First-principles data

Task: estimate the PBE+U result for CaMnInF7 (C2/c).
Answer: maximum local spin moment 4.670 Bohr magnetons

Task: estimate the DFT-HSE06 result for Pb3Se2Te (Immm).
Answer: theoretical direct gap Eg,dir 0.885 eV

Task: estimate the DFT-PBE result for Cu2FeSnSe4 (Fmm2, no. 42) (ε_biax = -2.4% in the (100) plane).
Answer: theoretical band-gap energy 0.0 eV
Measurements on Cu2FeSnSe4 (stannite, I-42m) find an optical gap of 1.05 eV (approximate, film grown at 350 C, UV-visible spectrophotometry).

Q: What does DFT-PBE give for Ba2TiSnO6 (Fm-3m)?
A: The a is 8.204 Å, the crystal density is 6.462 g/cm3 and the mean nearest-neighbor separation is 2.187 Å.

Q: What does HSE06@PBE give for B4N3P (Cm, no. 8) (ε_biax = -1.5% in the (001) plane)?
A: The theoretical direct gap Eg,dir is 2.674 eV.

Q: What does DFT (LDA) give for YGa2N3 (P-3m1, no. 164)?
A: The me* is 0.27 m0.

Task: estimate the DFT-PBE result for MnS (R-3m, no. 166) (ε_biax = -1.5% in the (0001) plane).
Answer: atomic volume 17 Å^3/atom
As measured, unstrained MnS (F-43m) has a volume of 21.95 Å³/atom (diffraction).

Task: estimate the DFT-r2SCAN result for HfTiO4 (P-4m2, no. 115) (remark: doubtful).
Answer: me* 1.11 m0

Task: estimate the EAM (force field) result for PtAl3 (Cmmm, no. 65) (remark: doubtful: it relaxed to a cell whose proportions differ from the given one's by over 8%).
Answer: atomic volume 15 Å^3/atom

Task: estimate the RPBE result for Zr6NiTe2 (P-62m, no. 189) (ε_biax = +3.6% in the (0001) plane).
Answer: average DOS within approximately ±0.2 eV of the Fermi level 0.772 states/eV per atom, strain energy per atom 30.80 meV atom⁻¹ and direction-averaged in-plane stress σip (positive for tension) 5.866 GPa

Task: estimate the revPBE result for WMoS4 (P-6m2) (+2.4% uniaxial strain along [11-20], other dimensions held).
Answer: theoretical direct gap Eg,dir 1.423 eV
In the lab, unstrained WMoS4 (alloy, P63/mmc) shows a smallest direct gap of 1.85 eV (photoluminescence).

Task: estimate the AM05 result for LiHTa2O6 (R3).
Answer: theoretical direct gap Eg,dir 3.602 eV

Task: estimate the DFT-PBE result for a nanosheet of CoTe2.
Answer: average DOS within approximately ±0.2 eV of the Fermi level 0.659 states/eV per atom

Task: estimate the DFT-PBE result for BaSrZrSnO6 (F-43m, no. 216) (remark: doubtful).
Answer: me* 0.40 m0

Task: estimate the SCAN result for Mg2InAl3O8 (Cm, no. 8) (remark: doubtful: it includes the strain energy of another functional's geometry).
Answer: formation energy per atom -3.0 eV/atom

Q: What does mBJ give for Li2LaBiS4 (C2/m, no. 12)?
A: The me* is 0.58 m0.

Q: What does GLLB-SC give for InGaSe2 (P-6m2) (+1.6% biaxial strain in the (0001) plane, other dimensions held)?
A: The me* is 0.12 m0.

Task: estimate the DFT-PBE result for ZrPdAuIn (P4mm).
Answer: crystal density 10.73 g/cm3, mean nearest-neighbor separation 2.901 Å, a 3.492 Å, c lattice constant 6.465 Å and mean Pd-site bond distance (CN = 9) 2.930 Å

Task: estimate the vdW-DF-cx result for layered perovskite Sr2RuO4 (I4/mmm, no. 139).
Answer: average DOS within approximately ±0.2 eV of the Fermi level 0.485 states/eV per atom

Task: estimate the DFT-PBEsol result for Zr3Nb2O10 (C2/m, no. 12).
Answer: minimum distance from O to its nearest neighbors 2.121 Å and longest O–neighbour distance in the first coordination sphere 2.543 Å

Q: What does PET-OMat-S (machine-learned potential) give for Pd2Ni2PtSi3 (Pm) (remark: without LO-TO splitting)?
A: The highest phonon wavenumber at q = 0 (without LO–TO splitting) is 390 cm^-1.

Task: estimate the DFT (LDA) result for HfSi2 (P6/mmm, no. 191) (remark: doubtful: it includes the strain energy of another functional's geometry).
Answer: energy per atom referenced to the Cmcm structure 462.7 meV atom⁻¹

Task: estimate the rev-vdW-DF2 result for NbWMo2Se8 (P-6m2, no. 187).
Answer: average DOS within approximately ±0.4 eV of the Fermi level 0.251 states/eV per atom

Q: What does DFT-PBEsol give for LiCuB2C2 (Imm2) (+0.8% uniaxial strain along [001])?
A: The a is 2.761 Å, the lattice parameter b is 14.74 Å, the c lattice constant is 4.771 Å, the crystal density is 3.972 g/cm3, the mean nearest-neighbor separation is 1.755 Å and the minimum distance from B to its nearest neighbors is 1.586 Å.

Q: What does DFT-PBEsol give for Ce2TeS (P4/mmm, no. 123) (ε_biax = +0.5% in the (100) plane)?
A: The atomic volume is 27 Å^3/atom.

Q: What does DFT-r2SCAN give for a nanosheet of SnS2?
A: The CBM depth below vacuum is 5.6 eV.

Task: estimate the DFT-HSE06 result for TaVNb2O10 (Cm, no. 8) (at 5 GPa) (remark: doubtful: the cells may differ in a second way, such as a distortion that only some of them made, so their differences needn't come from the stated change).
Answer: theoretical direct gap Eg,dir 2.542 eV

Q: What does DFT-PBEsol give for Ir2CoAl3 (C2/m, no. 12) (uniaxially strained by +1.2% along [010])?
A: The magnetization M is 0.0 μ_B/atom.

Task: estimate the DFT (LDA) result for a sheet of Sn2SSe (remark: doubtful: the k-points may have missed a band edge, or a crossing of bands).
Answer: VBM depth below vacuum 4.5 eV

Task: estimate the DFT-PBE result for V2Al (P42/mnm, no. 136) (ε_biax = -3.6% in the (001) plane).
Answer: a 9.054 Å, c lattice constant 4.898 Å, crystal density 5.329 g/cm3, mean nearest-neighbor separation 2.462 Å, minimum distance from Al to its nearest neighbors 2.495 Å and longest Al–neighbour distance in the first coordination sphere 2.883 Å

Q: What does DFT-PBE give for GaAlPSb (Pmm2, no. 25) (in the GaAlAsSb lattice)?
A: The bulk modulus B is 43 GPa.

Task: estimate the DFT-r2SCAN result for TaAl (Cmmm).
Answer: average DOS within approximately ±0.2 eV of the Fermi level 0.358 states/eV per atom